Calculated properties

* BiSnPS6 (R3, No. 146): rev-vdW-DF2 cell volume per atom 21.9 A^3/atom
* Mg3Y3PtAuAl (P-6, No. 174): MACE-MPA-0 (machine-learned potential) cell volume per atom 22.8 A^3/atom
* In3Al2Sb3As2 (Cm): DFT-r2SCAN cell volume per atom 29.8 A^3/atom
* Mn-W-In compound Mn4WIn3 (P4/mmm, No. 123): MACE-MPA-0 (machine-learned potential) cell volume per atom 16.6 A^3/atom
* Pt5SSe8Te (P3m1, No. 156), (0001) plane strained biaxially by +1.5%: rev-vdW-DF2 cell volume per atom 20.8 A^3/atom
* copper indium tin telluride CuInSnTe4 (I-4, No. 82): DFT-r2SCAN cell volume per atom 33.2 A^3/atom
* LiCd2GaSe3S (Cm), Cm order with 50% unlike pairs: DFT-HSE06 cell volume per atom 25.2 A^3/atom
* SmSF (P4/nmm), at 4 GPa: DFT-r2SCAN cell volume per atom 16.8 A^3/atom [experiment: SmSF (P4/nmm) at ambient pressure: volume = 17.18 Å³/atom (diffraction)]
* CsRbPdGe2 (P-6m2): DFT-HSE06 cell volume per atom 45.7 A^3/atom
* K2NiF4-type Sr2HfO4: DFT-HSE06 cell volume per atom 15.1 A^3/atom
* Ca-Rh-Sn compound CaRh2Sn7 (I4/mmm, No. 139): MACE-MPA-0 (machine-learned potential) cell volume per atom 24.0 A^3/atom
* titanium vanadium molybdenum oxide TiVMo2O6 (R3, No. 146): DFT-r2SCAN cell volume per atom 10.5 A^3/atom
* AlPO4 (aluminum phosphate) (P6422, No. 181), (0001) plane strained biaxially by -2%: SevenNet-0 (machine-learned potential) cell volume per atom 14.3 A^3/atom [experiment: unstrained AlPO4 (P3121): volume = 12.86 Å³/atom (diffraction)]
* MgPb4Se4Te (I4mm, No. 107): GFN1-xTB (tight binding) cell volume per atom 26.0 A^3/atom
* V-Nb compound V5Nb3 (P4/mmm, No. 123): PET-OMAD-S (machine-learned potential) cell volume per atom 14.7 A^3/atom
* Ti10ON (P-1, No. 2): DFT-r2SCAN cell volume per atom 15.0 A^3/atom
* Cr-Au-In compound CrAu6In (P4/mmm, No. 123), ↑↓↑↓ spin stacking of (110) planes: DFT-r2SCAN cell volume per atom 17.8 A^3/atom
* CsGeSbI6 (P-31m, No. 162): DFT-r2SCAN cell volume per atom 47.2 A^3/atom
* Y2AsPO6 (R3m): MACE-MPA-0+D3(BJ) (machine-learned potential) cell volume per atom 17.3 A^3/atom
* C2H6Cu (P21/c, No. 14): r2SCAN+D3(BJ) cell volume per atom 7.4 A^3/atom
* sodium calcium hafnium telluride Na2CaHfTe4 (P2/m, No. 10): r2SCAN+D3(BJ)-ATM cell volume per atom 29.9 A^3/atom
* strontium gold germanide SrAuGe2 (Cmcm, No. 63), (001) plane strained biaxially by -1%: DFT-PBEsol cell volume per atom 22.4 A^3/atom
* magnesium cadmium telluride MgCd3Te4 (P21/m, No. 11): DFT-PBEsol cell volume per atom 26.8 A^3/atom
* InGa6N7 (R3m), -0.5% uniaxial strain along [1-100]: DFT-r2SCAN cell volume per atom 12.0 A^3/atom
* tin bismuth zirconium oxide SnBi2ZrO6 (R3, No. 146): MACE-MPA-0 (machine-learned potential) cell volume per atom 16.4 A^3/atom
* zirconium platinum nickel silicide Zr2PtNi3Si4 (P-4m2, No. 115): AM05 cell volume per atom 13.9 A^3/atom
* KBaSrO6At (F-43m, No. 216): PET-MAD-S 1.6 (machine-learned potential) cell volume per atom 16.7 A^3/atom
* GaBP2 (P3m1, No. 156), (11-20) plane strained biaxially by -1.6%: DFT (LDA) cell volume per atom 15.2 A^3/atom
* In7GaTe3Se5 (P3m1, No. 156): r2SCAN+D3(BJ) cell volume per atom 31.3 A^3/atom
* LaYSn2Sb2O12 (P31m), +2.25% biaxial strain in the (0001) plane: TPSS cell volume per atom 14.4 A^3/atom
* Ge2Si2C (Imm2): GFN1-xTB (tight binding) cell volume per atom 18.4 A^3/atom
* Fe-Co-Pt compound FeCo2Pt5 (Cm, No. 8): EAM (force field) cell volume per atom 13.4 A^3/atom